At the HSE level, monoclinic La2B8O15 (space group P2/c) shows a calculated band gap of 7.12 eV.

At the HSE level, tetragonal AlPS4 (space group P-42c) shows a calculated band gap of 3.73 eV.

According to HSE, cubic KRb2AsF6 (space group Fm-3m) has a calculated band gap of 5.91 eV.

According to HSE, monoclinic Ce2Na5F12 (space group C2/m) has a calculated band gap of 0.20 eV.

At the HSE level, WMo2Te4Se2 (space group P3m1) shows a calculated band gap of 0.48 eV.

At the HSE level, tetragonal Co5Nb4As5 (space group I-4) shows a calculated band gap of 1.77 eV.

In experiments on CsLiMoO4 (F-43m), the optical gap is 4.2 eV (single crystal, optical absorption edge). At the r²SCAN level, CsLiMoO4 (space group P63) shows a calculated band gap of 4.99 eV.

When NiCe (Cmcm) is measured, the band gap is 0 eV (a metal, no gap). At the r²SCAN level, orthorhombic NiCe (space group Cmcm) shows a calculated band gap of 0.00 eV.

According to r²SCAN, monoclinic BiGa4In2 (space group P2/m) has a calculated band gap of 0.00 eV.

At the HSE level, orthorhombic ScAgBaS3 (space group Cmcm) shows a calculated band gap of 2.17 eV.

According to HSE, orthorhombic PuPtBaS3 (space group Cmcm) has a calculated band gap of 0.50 eV.

According to HSE, monoclinic AlPtCa2O6 (space group P2_1/c) has a calculated band gap of 0.00 eV.